With MACE-MPA-0 (machine-learned potential), we obtain for tetragonal intermetallic RuNiCu3Al5 (space group P4mm) an elastic modulus C44 of 86.51 GPa, a Poisson's ratio νH in the Hill approximation of 0.307, a polycrystalline longitudinal sound velocity of 6.132 km s⁻¹, a transverse acoustic velocity vT in polycrystalline form of 3.238 km s⁻¹ and a Debye temperature from elastic constants of 458.1 K.
With PET-OMat-S (machine-learned potential), we obtain for L12 PtCo3 (biaxial ε∥ = -0.8%, (110) plane) a volume of 11.4 A^3/atom.
With M06-SX, we obtain for rhombohedral barium nickel chloride (BaNiCl6) (space group R-3m) (under 4 GPa) a theoretical minimum vertical band gap of 1.304 eV and a median optical transition energy E_med of 3.360 eV.
With r2SCAN, we obtain for MnFeRhGe (space group F-43m) (-2.4% biaxial strain in the (111) plane) a magnetic moment per atom of 1.04 μ_B/atom.
Calculations on tetragonal intermetallic Y2HfIr3 (space group P4/mmm) with PBEsol yield a formation enthalpy of -0.83 eV atom⁻¹.
Calculations on monoclinic Ag2Al2S3Te (space group C2) with PBEsol yield a B0 of 64 GPa.
Calculations on ilmenite-type ZnSnO3 (space group R-3) (-2% [0001] uniaxial strain) with HSE06 yield a theoretical band gap of 3.38 eV. Experiment gives unstrained ZnSnO3 (R-3) a band gap of 3.7 eV (powder, optical absorption).
With HSE06, we obtain for hexagonal intermetallic Mo3Co2Ni (space group P-6m2) a magnetic moment per atom of 0.54 μ_B/atom.
Calculations on hexagonal silver aluminum oxide (AgAlO2) (space group P6_3/mmc) (applied [11-20]–[1-100] shear of +2.4%) with PBEsol yield an electron band mass of 0.49 mₑ.
Calculations on ZrNbGe2 (space group P-6m2) (at 5 GPa) with HSE06 yield a theoretical band gap of 0.00 eV.
With r2SCAN, we obtain for Cs3RhF6 (space group C2/m) (-1% uniaxial strain along [010]) a lattice parameter a of 11.40 Å, a lattice constant b of 6.459 Å, a c-axis lattice parameter of 6.941 Å, a D_calc of 4.810 g/cm³, a ⟨dNN⟩ of 2.280 Å and a shortest Rh–neighbor distance in the first coordination shell of 1.993 Å.
Calculations on cubic Ag3SO4F (space group P-43m) (biaxial ε∥ = -2.4%, (001) plane) with HSE06 yield a theoretical band gap of 2.54 eV.
With PET-MAD-S 1.6 (machine-learned potential), we obtain for tetragonal Ag5F4I (space group I4/m) (biaxial ε∥ = +1.5%, (001) plane) a volume of 17.7 A^3/atom.
With PBEsol, we obtain for Ga2Al3P5 (space group R3m) (+2.4% uniaxial strain along [11-20]) a direction-averaged hole mass mh (harmonic mean) of 0.299 mₑ, an E(ε) − E(0) of 4.452 meV per atom and an applied uniaxial stress (σ > 0 for tension) of 2.938 GPa.
With PET-OMAD-S (machine-learned potential), we obtain for orthorhombic BaSeBr (space group Immm) (remark: without LO-TO splitting) an ω_max(Γ) of 274 cm^-1.
With HSE06, we obtain for orthorhombic tantalum oxide (Ta2O5) (space group Pnma) (at the lattice parameters of V2O5) an optical absorption threshold at 10 per micron of 5.433 eV, a spectral reflectance at 589 nm of 12.40 %, a refractive index at 589 nm of 2.087, an Im(ñ) at 589 nm of 0.000, a refractive index at 193 nm of 2.737 and an Im(ñ) at 193 nm of 0.980. In the lab, unstrained Ta2O5 (phase not stated) shows a refractive index of 2.28 (at 400 nm).
Calculations on orthorhombic intermetallic IrCo3Ni (space group Imm2) (biaxial ε∥ = +2%, (010) plane) with PBEsol yield a DOS near EF (about ±0.4 eV) of 1.339 states/eV per atom, a largest local magnetic moment (spin contribution) of 1.636 μ_B, an E(ε) − E(0) of 9.188 meV per atom and a ⟨σ∥⟩ (tension positive) of 6.317 GPa.
With r2SCAN+rVV10, we obtain for monoclinic indium aluminum chloride (InAlCl6) (space group C2) (+1.5% [100] uniaxial strain) a median optical transition energy E_med of 10.01 eV, an E(ε) − E(0) of 0.706 meV per atom and an applied uniaxial stress (σ > 0 for tension) of 0.714 GPa.
Calculations on hexagonal zirconium palladium selenide (Zr6PdSe2) (space group P-62m) (under 10 GPa) with PET-MAD-S 1.6 (machine-learned potential) yield a volume of 18.7 A^3/atom.
With SevenNet-0 (machine-learned potential), we obtain for cubic intermetallic Ta3NbAl12 (space group Im-3m) a formation enthalpy of -0.38 eV atom⁻¹.
Calculations on tetragonal calcium hydride (CaH2) (space group P4_2/mnm) with OFR2 yield a median optical transition energy E_med of 6.750 eV and an energy relative to the P63/mmc phase of 75.67 meV per atom.
Calculations on cubic Bi2Sn2O7 with LDA yield a theoretical band gap of 2.67 eV. Measurements on Bi2Sn2O7 (phase not stated) find an optical gap of 2.75 eV (Tauc plot, hydrothermal powder, UV-vis diffuse reflectance).
With PBEsol, we obtain for TaW2Ti4Nb2 (space group C2/m) a DOS near EF (about ±0.2 eV) of 1.382 states/eV per atom, a Voigt–Reuss–Hill shear modulus of 56.50 GPa, a Hill Young's modulus EH of 152.8 GPa, a Poisson's ratio νH in the Hill approximation of 0.352, a polycrystalline longitudinal sound velocity of 4.888 km s⁻¹ and a transverse acoustic velocity vT in polycrystalline form of 2.335 km s⁻¹.
Calculations on tetragonal calcium lead telluride (CaPb4Te5) (space group I4/m) with r2SCAN yield a volume of 34.6 A^3/atom.